When tetragonal FeGeSi (P4/nmm) (double counting: fixed, bands: pbesol, kelvin: 600) is calculated with PBEsol+DMFT at 600 K with a fixed double counting, paramagnetic, the theoretical paramagnetic-phase band gap from dynamical mean-field theory is 0.0 eV, the ratio of the DMFT effective mass to the band mass is 1.55, the Sommerfeld coefficient γ per formula unit from DMFT is 3.6 mJ/(mol K²), the maximum persistent local moment μ_loc (one Cartesian component, paramagnetic DMFT) is 0.32 μB and the largest DMFT instantaneous local moment m_inst along the spin quantisation axis is 1.66 μB.
We ran r²SCAN+rVV10 on triclinic GeSeS (P-1) and found that its formation energy per atom is -0.33 eV per atom.
When tetragonal Au2CrV4Nb (P-4m2) is calculated with DFT-r2SCAN, the shear modulus of elasticity is 81 GPa and the E-modulus is 207 GPa.
We ran DFT-r2SCAN on Sc6Ge (C2/c) and found that its formation energy per atom is -0.29 eV per atom.
When trigonal CrCo2Li3O6 (P-3m1) is calculated with r²SCAN+U, the largest local moment is 2.38 μB, the magnetization is 0.00 T and the energy advantage of parallel spin alignment over the best alternative arrangement is -87 meV per magnetic atom.
When triclinic VCs8As14O3F (P1) is calculated with r²SCAN+rVV10, the formation energy per atom is -1.02 eV per atom.
We ran r²SCAN+U on orthorhombic Mo2BeO4 (Ima2) and found that its formation energy per atom is -2.13 eV per atom.
We ran r²SCAN+rVV10 on orthorhombic Rh2ZnSiS6 (Imma) and found that its net spin moment is 0.00 μB per atom.
When trigonal FePo2 (P-3m1) is calculated with r²SCAN+rVV10, the net spin moment is 0.00 μB per atom.
We ran r²SCAN+U+rVV10 on orthorhombic CoLaGeO5 (Pbam) (spin-paired calculation) and found that its theoretical VBM–CBM gap is 1.98 eV.
We ran r²SCAN+U+rVV10 on trigonal Fe2Bi2O5 (P3) and found that its formation energy per atom is -1.34 eV per atom.
We ran DFT-r2SCAN on hexagonal Rh3LaB2 (P6/mmm) and found that its mass density is 9.52 g cm⁻³, its formation energy ΔE_cp relative to the most competing phases is 20 meV per atom, its cohesive energy of the solid is 6.14 eV per atom and its density of states at the Fermi energy is 0.49 per eV per atom.
We ran r²SCAN+U on tetragonal Fe2O3 (I41/amd) and found that its shear modulus of elasticity is 67 GPa and its E-modulus is 174 GPa. In experiments on Fe2O3 (hematite, R-3c), the shear modulus is 91 GPa (298 K) and the Young's modulus is 200 GPa (approximate).
We ran DFT-PBEsol on rhombohedral Al3VC3 (R3m) and found that its cell volume per atom is 11.4 Å³/atom.
We ran DFT-r2SCAN on orthorhombic VRhInO6 (Pmmn) and found that its largest local moment is 0.43 μB and its energy advantage of parallel spin alignment over the best alternative arrangement is -18 meV per magnetic atom.
When Fe6Zn (R-3m) is calculated with DFT-r2SCAN, the mass density is 7.90 g cm⁻³, the formation energy ΔE_cp relative to the most competing phases is 9 meV per atom, the cohesive energy of the solid is 4.21 eV per atom and the density of states at the Fermi energy is 0.64 per eV per atom.
We ran r²SCAN+DMFT at 600 K with a fixed double counting on orthorhombic Ni2Cu2KS3 (Pmm2) (double counting: fixed, bands: r2scan, kelvin: 600) and found that its magnetic-ion share of the DMFT DOS at the gap edge where that share is smaller (0 if gapless or if a wide band sets the gap) is 0.00 %.
When a (010)-oriented surface of triclinic InBiO3 (P-1) is calculated with DFT-r2SCAN, the ionization potential (IP) is 5.54 eV.
We ran r²SCAN+rVV10 on monoclinic LaCu3O5C (P21/c) and found that its mass density is 5.67 g cm⁻³, its formation energy ΔE_cp relative to the most competing phases is 58 meV per atom and its cohesive energy of the solid is 5.53 eV per atom.
When NiAs-type VTe (P63/mmc) is calculated with r²SCAN+rVV10, the cell volume per atom is 22.5 Å³/atom. In experiments on it, the volume is 20.61 Å³/atom (diffraction).
When monoclinic CoBaTe3 (P21/c) is calculated with DFT-r2SCAN, the mass density is 6.17 g cm⁻³, the formation energy ΔE_cp relative to the most competing phases is 74 meV per atom, the cohesive energy of the solid is 3.59 eV per atom and the density of states at the Fermi energy is 0.18 per eV per atom.
When trigonal TaAgSb2Te6 (P-3m1) is calculated with r²SCAN+rVV10, the formation energy per atom is -0.13 eV per atom.
When tetragonal MnRbO2 (I-42d) is calculated with r²SCAN+U, the bulk modulus B is 46 GPa.
When cubic TaF (Pm-3m) is calculated with DFT-r2SCAN, the cell volume per atom is 14.2 Å³/atom.
When orthorhombic Ni8MnV3 (Fmmm) is calculated with DFT-r2SCAN, the cell volume per atom is 11.1 Å³/atom.
We ran r²SCAN+D4 on monoclinic Sc2I2Br (C2/m) and found that its mass density is 4.32 g cm⁻³ and its formation energy ΔE_cp relative to the most competing phases is 16 meV per atom.
When orthorhombic FeCs3I5 (Pma2) is calculated with r²SCAN+U+rVV10, the formation energy per atom is -1.30 eV per atom.
We ran r²SCAN+rVV10 on RuO(NO3)2 (P4bm) and found that its cell volume per atom is 12.3 Å³/atom.
When tetragonal FeAsO4 (I41md) is calculated with r²SCAN+U, the mass density is 5.47 g cm⁻³ and the formation energy ΔE_cp relative to the most competing phases is 61 meV per atom. Experimentally, FeAsO4 (monoclinic, P21/c) has a density of 4.32 g/cm³ (single crystal, specific gravity).
When a (111)-oriented surface of cubic Os3Bi3O11 (Pn-3) is calculated with DFT-r2SCAN, the surface energy is 1.24 J m-2.
When L12 AlTi3 is calculated with DFT-r2SCAN, the mass density is 4.27 g cm⁻³ and the density of states at the Fermi energy is 0.949 per eV per atom. Experimentally, AlTi3 (P63/mmc) has a density of 4.2 g/cm³.
When monoclinic TiHfAuO5 (P21/c) is calculated with r²SCAN+U, the formation energy per atom is -2.66 eV per atom.